HfSi3C2Ge2 (P3m1), at 12 GPa / MACE-MPA-0 (machine-learned potential) / volume per atom 13.9 Å^3/atom
HfZrO₄ (R3̄m) / TPSS / calculated energy gap 3.58 eV
K₂LuAgI₆ (Fm3̄m) / PET-OMat-S (machine-learned potential) / volume per atom 43.2 Å^3/atom
PbSiC₂ (P3m1) / r²SCAN (remark: doubtful) / average high-frequency dielectric constant 9.954 / zero-frequency electronic refractive index (directional average) 3.155
LiNbF₃ (P6₃/mmc) / PET-OMat-S (machine-learned potential) / Hill-averaged shear modulus GH 12.31 GPa / Young's modulus (Voigt–Reuss–Hill average) 33.78 GPa / C11 56.01 GPa / C12 35.11 GPa / C13 28.84 GPa / C33 110.0 GPa
Ba₂FeNbO₆ (P4/mmm), (001) plane strained biaxially by -1.5% / GGA-PBE (remark: not the ground state) / volume per atom 13.6 Å^3/atom
SrCrO₄ (I4₁/amd) / GGA-PBEsol (remark: without LO-TO splitting) / top zone-centre optical mode 931 cm⁻¹ [experimental value: SrCrO4 (P21/c): highest zone-centre phonon = 970 cm⁻¹ (single crystal, Raman spectroscopy)]
AuCu₅Sn₆ (P3̄m1), 8 GPa / r²SCAN / density of states N(E) averaged over approximately EF ± 0.4 eV 0.280 states/eV per atom
Sr₃HfZr₂O₉ (P4/mmm), +2% strain applied along the [001] axis / PET-OMat-S (machine-learned potential) / volume per atom 14.6 Å^3/atom
Al₃PAsSb (P3m1) / PBEsol+D3(BJ) / hole effective mass mh* harmonically averaged over directions 0.254 m_0
MgGeP₂ (Pna2₁) / SevenNet-l3i5 (machine-learned potential) / formation energy per atom -0.33 eV atom⁻¹
NiPS3 (C2/m), +3.6% uniaxial strain along [010] / PBE+D3(BJ) (remark: not the ground state) / magnetic moment per atom 0.38 μ_B/atom
KNaSe (F4̄3m) / SCAN / volume per atom 31.9 Å^3/atom [experimental value: KNaSe (Pnma): volume = 28.00 Å³/atom (diffraction)]
TiCoSi (P6̄2m) / GGA-PBE (remark: doubtful: it includes the strain energy of another functional's geometry) / formation energy per atom -0.77 eV atom⁻¹
antiperovskite Ni₃ZnN / GGA-PBEsol / calculated energy gap 0.00 eV [experimental value: band gap = 0 eV (perovskite, a metal, no gap)]
Ga₂InPAs₂ (I4̄m2) / WC / calculated min. direct gap 0.355 eV